DFT results

| formula | space group | system | experimental value | functional | result |
|---|---|---|---|---|---|
| trigonal Cs2ScCoBr6 | P-3m1, No. 164 | - | - | B3LYP | calculated widest gap near the Fermi level 2.517 eV; calculated gap between filled and empty levels 2.517 eV; largest spin moment on one atom 1.928 μB |
| rhombohedral Bi6WO12 | R-3, No. 148 | S-for-O substitution (next to 1 W), 1 in every 24 substituted | - | DFT (r2SCAN) | calculated widest gap near the Fermi level 2.445 eV; calculated gap between filled and empty levels 2.445 eV |
| orthorhombic Ag2SnSiTe4 | Fmm2, No. 42 | Al-for-Sn substitution, 1 in every 4 substituted | - | hybrid DFT (HSE06) | calculated widest gap near the Fermi level 0.301 eV; calculated gap between filled and empty levels 0.000 eV |
| wurtzite gallium(III) nitride | - | Sb-for-Ga substitution, 1 in every 18 substituted | undoped GaN (wurtzite, P63mc): band gap = 3.4 eV (optical) | optB86b-vdW | calculated widest gap near the Fermi level 1.017 eV; calculated gap between filled and empty levels 1.017 eV |